DFT results

With r2SCAN+rVV10, we obtain for Br2NbSe2 (P-1) an atomic volume of 26.2 Å3/atom. Experiment gives it a volume of 26.08 Å³/atom (diffraction).